First-principles data

Task: estimate the B3PW91 result for alpha-NiMoO₄ [C2/m] (ε_biax = +2.4% in the (100) plane).
Answer: computed band gap 4.23 eV
In the lab, unstrained NiMoO4 (monoclinic alpha-NiMoO4, C2/m) shows a band gap of 2.35 eV (powder, UV-Vis absorption).